Calculated properties

Pd2 Pr1 Si2 (#139) / DFT (r2SCAN) (remark: 4f moments left out) / magnetic moment per atom 0.0 Bohr magnetons per atom
NbO$_2$Cl (niobium dioxychloride) (#11) / HSE06+D3 / formation energy from the elements -2.3 eV atom⁻¹
Sr$_2$Ge (distrontium germanide) (#225) / hybrid DFT (HSE06) / theoretical E$_g$ 0.7 eV
Bi1 H2 Rb3 Sn1 (#160) / r2SCAN+rVV10 / D$_{calc}$ 4.25 g/cm3 / energy relative to competing phases 46 meV per atom / cohesive energy per atom 2.18 eV atom⁻¹
Nb2W (I4/mmm) / DFT (PBEsol) / D$_{calc}$ 12.18 g/cm3 / N(E$_F$) 0.95 per eV per atom
NaClO$_3$ (sodium chlorate) (#146) / DFT (r2SCAN) / magnetic moment per atom 0.0 Bohr magnetons per atom
Ga1 P1 Si2 (#25) / G0W0@r2SCAN (with r2SCAN's spin-orbit coupling added) / smallest direct bandgap in single-shot GW (G₀W₀) with spin–orbit effects 1.59 eV / theoretical energy difference between the lowest direct and fundamental quasiparticle gaps (G₀W₀ including spin–orbit coupling) 0.05 eV
Ca1 Cd1 Ge2 N4 (#82) / hybrid DFT (HSE06) / theoretical lowest direct bandgap 2.68 eV
Li1 Nb1 O6 U1 (#14) / Boltzmann equation in r2SCAN / relative coherence contribution to the lattice thermal conductivity at room temperature (BTE, r2SCAN) 17 % / r2SCAN direction-averaged lattice thermal conductivity κ$_L$ at room temperature 3.31 W/mK / ratio of maximum to minimum directional lattice thermal conductivity at room temperature from the Boltzmann transport equation with the r2SCAN functional 2.08 / 300 K lattice thermal conductivity (LTC) in the lowest-κ direction from r2SCAN Boltzmann transport calculations 1.98 W/mK / average frequency-normalised phonon broadening at room temperature at the r2SCAN level 3.6 %
Cs2(N3)Cl (P4/mmm) / DFT (r2SCAN) / theoretical E$_g$ 4.5 eV
F1 H1 K2 (#123) / r2SCAN+rVV10 / magnetic moment per atom 0.0 Bohr magnetons per atom
Cd4 Cs1 I3 Sb2 (#115) / r2SCAN+rVV10, averaged at 300 K / average effective mass of holes 0.52 mₑ
Au1 Se2 (#164) / r2SCAN+rVV10, from the Fermi surface / ⟨ħω_p⟩ 7.81 eV
Mo1 Pt1 Ti2 (#225) / DFT (r2SCAN) / formation energy from the elements -0.7 eV atom⁻¹
La3Au3Sb4 (I-43d) / a learned potential, Reuss's bound at 300 K, on a structure that the potential relaxed and DFT didn't / Reuss-averaged bulk modulus B$_R$ at room temperature (ML potential) 85.2 GPa
H2 In1 Lu2 (#139) / DFT (r2SCAN) / average volume per atom 16 Å^3/atom
As1 K2 Na1 (#63) / hybrid DFT (HSE06) / theoretical E$_g$ 0.7 eV
CsCuSe (Cmcm) / DD-r2SCANH with spin-orbit coupling / bandgap difference (lowest direct − fundamental, DD-r2SCANH) 0.00 eV
Fe4(OH)F7 (P1) / r2SCAN+U / theoretical lowest direct bandgap 2.88 eV
In1 O6 Ta1 Ti1 (#102), temperature: 300, doping: 19 / r2SCAN's bands with HSE06's correction to the gap (with spin-orbit coupling) / theoretical E$_g$ with SOC (negative values indicate band overlap) 3.91 eV
Mn4SeS3 (P4/mmm) / r2SCAN+rVV10 / electron effective mass m* 1.55 mₑ
D022 Pd$_3$In / DFT (r2SCAN) / logarithmic average phonon frequency ω$_{log}$ in r2SCAN 13.1 meV / product λ⟨ω²⟩ of EPC constant and mean square phonon frequency 31 meV²
Al2 Li1 N4 Ta1 (#82) / hybrid DFT (HSE06) / theoretical lowest direct bandgap 4.33 eV
CaIrSi3 (I4mm) / phonons alone in r2SCAN, at 300 K / r2SCAN electron mean free path at room temperature 5.4 nm
Au8 Li5 Sn3 (#221) / DFT (PBEsol) / magnetic moment per atom 0.0 Bohr magnetons per atom
P1 V3 (#82) / DFT (r2SCAN) / average volume per atom 13 Å^3/atom
skutterudite rhodium triarsenide / DFT (r2SCAN) / formation energy from the elements -0.5 eV atom⁻¹
As1 B1 F7 Rb1 (#198) / DFT (r2SCAN) / average volume per atom 16 Å^3/atom
NaScTi2N4 (R-3m) / DFT (r2SCAN) / magnetic moment per atom 0.0 Bohr magnetons per atom
B1 Cl1 F3 Hg4 (#1) / r2SCAN+rVV10, from the optical spectrum / Drude plasma frequency 4.88 eV
Mg1 P4 Ru6 (#187) / r2SCAN+rVV10 / average volume per atom 13 Å^3/atom
KOH (caustic potash) (#36) / DFT (r2SCAN) / average volume per atom 14 Å^3/atom [lab value: KOH (P21/c): volume = 14.04 Å³/atom (diffraction)]